Computed values

According to GGA-PBE, cadmium tin nitride (CdSnN₂) (space group R3m, No. 160) has an E_form of 0.40 eV atom⁻¹.
According to GGA-PBE, Fe1 Li1 O8 S2 (space group C2/m, No. 12) has a hole conductivity effective mass (directional harmonic mean) of 1.736 m0 and a largest on-site spin moment of 4.015 μ_B. As measured, Fe1 Li1 O8 S2 (P21/c) has an ordered moment of 4.33 μB (for Fe, 1.85 K, neutron powder diffraction).
At the rev-vdW-DF2 level, AlB2N3 (space group Cm) (+1.2% biaxial strain in the (001) plane) shows a distance from Al to its farthest first-shell neighbor of 1.990 Å and a (001) out-of-plane strain of -1.155 %.
According to PET-OMAD-S+D3(BJ) (machine-learned potential), InGaTe2 (space group P63mc) has a lowest optical-branch frequency at the BZ center (negative for an imaginary mode) of 22.52 cm⁻¹.
According to HSE06@PBE, Ga1 In1 S2 (space group R3m, No. 160) has a calculated direct band gap of 1.639 eV.
According to revTPSS, Mo1 P3 Ta1 W1 (space group P3m1, No. 156) has an electronic density of states near the Fermi level (within about 0.2 eV) of 0.424 states/eV per atom.
According to SevenNet-l3i5 (machine-learned potential), cubic BaBiO3 (space group Fm-3m) has an energy difference ΔE with respect to the C2/m phase of 19.37 meV/atom.
At the MACE-MPA-0 (machine-learned potential) level, Fe2Ni2N (space group P4/mmm) shows an arithmetic mean of the Voigt and Reuss shear moduli of 68.61 GPa, an isotropic Young's modulus in the Voigt–Reuss–Hill (VRH) scheme of 177.9 GPa, an elastic stiffness c11 of 232.2 GPa, an elastic stiffness c12 of 86.72 GPa, an elastic stiffness c13 of 101.7 GPa and an elastic stiffness c33 of 272.1 GPa.
At the revPBE level, zirconium orthogermanate (ZrGeO₄) (space group Pmn2₁, No. 31) (+1.5% equibiaxial strain in (100)) shows a calculated direct band gap of 1.921 eV.
At the MACE-MPA-0 (machine-learned potential) level, cadmium gallium oxide (CdGa₂O₄) (space group I-4, No. 82) shows an incompressibility of 71 GPa.
At the SCAN level, ReMoO6 (space group P4/mmm) (at 2.5 GPa) shows an electronic density of states near the Fermi level (within about 0.2 eV) of 0.156 states/eV per atom.
At the PBE+D3(BJ) level, Re1 S1 Te1 (space group P6₃mc, No. 186) shows a lowest optical-branch frequency at the BZ center (negative for an imaginary mode) of 23.97 cm⁻¹.
At the rev-vdW-DF2 level, C1 Pb1 Sn1 Ti1 (space group P3m1, No. 156) shows a calculated band-gap energy of 0.00 eV.
According to GGA-PBEsol, Al1 Ga1 N1 Sb1 (space group Pmm2, No. 25) has a lowest optical-branch frequency at the BZ center (negative for an imaginary mode) of 99.57 cm⁻¹.
According to GGA-PBE, Al1 Li1 O6 Sn2 (space group P4/mmm, No. 123) has a density ρ of 4.747 g/cm³, a mean nearest-neighbor separation of 2.152 Å, a lattice parameter along the a axis of 3.996 Å, a length of lattice vector c of 8.046 Å and an avg. NN distance at the Sn site (6 neighbors) of 2.027 Å.
According to GGA-PBE, Pt2AgCu5 (space group Cmmm) has an electronic density of states near the Fermi level (within about 0.2 eV) of 0.367 states/eV per atom.
At the GGA-PBE level, O4 Ti1 V1 (space group Pmn2₁, No. 31) (+1.5% equibiaxial strain in (001)) shows a total magnetic moment per atom of 0.17 μ_B/atom.
According to PET-OMat-S (machine-learned potential), Co1 Pd3 Si8 (space group Cmmm, No. 65) (remark: without LO-TO splitting) has an ω_max(Γ) of 343 cm⁻¹.
According to PET-MAD-S 1.6 (machine-learned potential), As3 B5 N2 (space group Imm2, No. 44) has an arithmetic mean of the Voigt and Reuss shear moduli of 90.82 GPa and an isotropic Young's modulus in the Voigt–Reuss–Hill (VRH) scheme of 235.6 GPa.
At the GGA-PBEsol level, Ag1 F6 Fe1 K2 (space group Fm-3m, No. 225) shows a largest on-site spin moment of 4.091 μ_B.
At the HSE06 hybrid DFT level, Br1 Ca2 Cl1 H2 (space group P4mm, No. 99) (-3% biaxial strain parallel to (001), zero out-of-plane strain) shows a calculated direct band gap of 5.094 eV.
According to GGA-PBE, Be2 Cl1 Lu1 N2 (space group P-6m2, No. 187) (remark: doubtful) has a hole conductivity effective mass (directional harmonic mean) of 1.118 m0.
At the HSE06 hybrid DFT level, Cd1 Hg1 Te2 (space group P3m1, No. 156) (P = 2 GPa) shows a calculated band-gap energy of 0.50 eV.
According to GGA-PBEsol, Co4 Ni1 Ru5 (space group P4/mmm, No. 123) (lattice fixed to that of Fe₅Co₄Ni) (remark: doubtful) has an electronic density of states near the Fermi level (within about 0.2 eV) of 1.516 states/eV per atom and a spin polarisation near the Fermi level of -47.93 %.